Calculated properties

When CuPSe in Pnma is calculated with r2SCAN+rVV10, the bulk elastic modulus is 81 GPa. When the (123) surface of Y3Cu11 in Immm is calculated with r2SCAN, the E_surf is 1.31 J m-2. We ran r2SCAN on double perovskite La2MgIrO6 and found that its formation energy is -2.79 eV atom⁻¹. When Pb4Sb3 in No. 166 is calculated with r2SCAN+rVV10, the G is 20 GPa and the modulus of elasticity is 51 GPa. We ran r2SCAN on YPd7Au4 in No. 123 and found that its formation energy is -0.36 eV atom⁻¹. When pyrochlore Gd2Sn2O7 is calculated with HSE06, the theoretical bandgap is 4.59 eV. As measured, Gd2Sn2O7 (Fd-3m) has a band gap of 4.9 eV (experimental value quoted from Pei et al.). We ran r2SCAN on SrHCl in No. 129 and found that its G is 26 GPa and its modulus of elasticity is 65 GPa. When Pb3(BO3)2 in C2/m is calculated with HSE06, the theoretical bandgap is 3.75 eV. We ran HSE06 on ordered Bi2Te1.5S1.5 in No. 160 and found that its theoretical bandgap is 0.66 eV. Experiment gives Bi2Te1.5S1.5 (alloy, R-3m) a band gap of 0.2 eV (ARPES at 10-80 K). When ErRhIn in No. 189 (elements: metals) is calculated with LDA, the lowest formation energy of an AB + BA antisite defect pair is 1.29 eV. We ran r2SCAN+rVV10 on Bi2Ge3S6 in No. 160 and found that its net spin moment is 0.00 Bohr magnetons per atom. We ran r2SCAN on a HfNi6Si4(02-21) slab in No. 166 (remark: on (02−21), N next to Hf, H to Hf and Ni) and found that its r2SCAN E_act for NH3_ads dissociation is 0.83 eV, its transition-state (TS) energy for NH3 splitting at the r2SCAN level is -0.667 eV and its r2SCAN dissociative adsorption energy of NH3 (adjacent fragments) is -1.44 eV. When the (001) surface of Ba2MgZr3O9 in P4/mmm is calculated with HSE06, as a correction to r2SCAN+rVV10 (remark: the crystal distorts in a learned potential), the HSE06 ionisation potential (IP) is 7.03 eV and the depth of the HSE06 conduction band minimum below the vacuum level is 3.10 eV. We ran PBEsol on Ca3SnTe4 in No. 123 and found that its mass density is 4.97 g/cm³ and its energy relative to the most stable decomposition products is 11 meV atom⁻¹. When ferrielectric CuInP2S6 is calculated with the study of doping limits (r2SCAN+rVV10, against HSE06's band edges), the n-type pinning energy below the CBM is 1.25 eV. We ran HSE06 on full-Heusler Fe2TiSi and found that its theoretical bandgap is 1.93 eV. In the lab, Fe2TiSi (full Heusler L2_1, Fm-3m) shows a band gap of 0.4 eV (film, 300 K, optical absorption). When ordered Mg0.5Zn0.5Te in No. 156 is calculated with HSE06, the volume is 31.4 Å³/atom. We ran r2SCAN on Dy2Au3Ga5 in No. 72 and found that its mass density is 10.93 g/cm³, its energy relative to the most stable decomposition products is -5 meV atom⁻¹ and its density of states at the Fermi energy is 0.33 per eV per atom. We ran r2SCAN+rVV10 on Pb27CoSn8Te36 in No. 6 and found that its G is 24 GPa and its modulus of elasticity is 60 GPa. When Pd3CuGa in No. 63 is calculated with r2SCAN+rVV10, the volume is 13.8 Å³/atom. We ran r2SCAN on Ir2NbAl in No. 123 and found that its G is 142 GPa and its modulus of elasticity is 362 GPa. When a CrRh6Ga5(100) slab in No. 65 is calculated with r2SCAN, the E_surf is 1.60 J m-2. When Zn4BeS5 in I-4m2 is calculated with HSE06, the theoretical Eg^dir is 3.81 eV. When a SrIn2As2(20-21) slab in No. 194 is calculated with r2SCAN, the E_surf is 0.72 J m-2. When the (114) surface of Ba3Ag4Au4 in Immm is calculated with r2SCAN, the ΔE_ads of undissociated H2 at the r²SCAN level is -0.07 eV. We ran r2SCAN on an AgBi3S5(110) slab in No. 12 and found that its E_surf is 0.37 J m-2. We ran r2SCAN+rVV10 on ScRuGe in No. 189 and found that its volume is 16.0 Å³/atom. We ran HSE06 on t-LaVO4 and found that its volume is 15.1 Å³/atom. Measurements on LaVO4 (P21/c) find a volume of 13.90 Å³/atom (293 K, diffraction). When a Ti3VC4(201) slab in No. 65 is calculated with r2SCAN, the workfunction is 4.15 eV. We ran r2SCAN+rVV10 on Ba12Pd5Cu in C2/m and found that its net spin moment is 0.00 Bohr magnetons per atom. We ran r2SCAN on NdIO5 in No. 15 (remark: 4f levels left out) and found that its theoretical bandgap is 1.95 eV. When ordered Mg0.8Zn0.2O in No. 87 is calculated with r2SCAN, the mass density is 4.30 g/cm³, the energy relative to the most stable decomposition products is 17 meV atom⁻¹ and the E_coh per atom is 4.94 eV atom⁻¹.